Stillinger-Weber (force field) run on ordered HgS₀.₄Se₀.₆ [Cm] finished: mean atomic volume = 26.9 A^3/atom
SevenNet-0+D3(BJ) (machine-learned potential) run on ordered Na₀.₅Li₀.₅O [Cm] finished: mean atomic volume = 10.4 A^3/atom
DFT (LDA) run on PdAgBr₆ [C2/m] finished: mean atomic volume = 25.4 A^3/atom
DFT-PBEsol run on CsCl-type NpAs [Pm-3m] finished: mean atomic volume = 20.3 A^3/atom [measured: NpAs (Fm-3m): volume 24.67 Å³/atom (diffraction)]